Computed values

Crystal	Symmetry	System	Theory	Remark	Atomic volume [Å³/atom]	measured
trigonal ordered MoS0.5Se1.5	P-3m1, #164	P-3m1 ordered phase, 5% dissimilar pairs	GFN1-xTB (tight binding)	doubtful: it relaxed to a cell whose proportions differ from the given one's by over 8%	19.7	-
wurtzite GaN	P6_3mc, #186	-	PW91	-	11.9	volume = 11.52 Å³/atom (diffraction)